We ran HSE on Ba2OsGaO6 (Fm-3m) (remark: not the ground state) and found that its largest spin moment on one atom is 2.101 μB.

Experiment gives unstrained La3NbO7 (phase not stated) a band gap of 3.9 eV (powder). We ran GGA-PBEsol on La3NbO7 (Cmcm, #63) (+1.2% uniaxial strain along [100]) and found that its calculated band gap is 2.95 eV.

We ran GGA-PBE on BaNi2As2 (C2/m, #12) (+2% biaxial strain in the (001) plane) and found that its longest distance from Ba to its first shell of neighbours is 4.253 Å and its strain normal to the (001) plane is -1.404 %.

We ran GGA-PBEsol on RuIrO4 (P21/c, #14) (-3% biaxial strain in the (001) plane) and found that its density of states within about 0.4 eV of the Fermi level is 0.539 states/eV per atom, its energy relative to the unstrained cell is 28.96 meV/atom and its mean in-plane stress, positive in tension is -16.18 GPa.

Measurements on unstrained NaBiO3 (R-3) find a band gap of 2.6 eV. When NaBiO3 (R3c, #161) (on the lattice of NaNbO3) is calculated with HSE, the calculated band gap is 1.96 eV.

We ran B3LYP on SnSiC2 (P63mc, #186) and found that its calculated band gap is 2.52 eV.

We ran r²SCAN on Pb4SSeTe2 (Pmm2) (+0.8% biaxial strain in the (010) plane) (remark: doubtful) and found that its mean electron effective mass is 0.16 m_e.

When unstrained AlN (2H, P63mc) is measured, the static permittivity is 8.5. When layered hexagonal AlN (+1.5% biaxial strain in the (10-10) plane, other dimensions held) is calculated with GGA-PBE (remark: doubtful), the static dielectric constant is 104.3.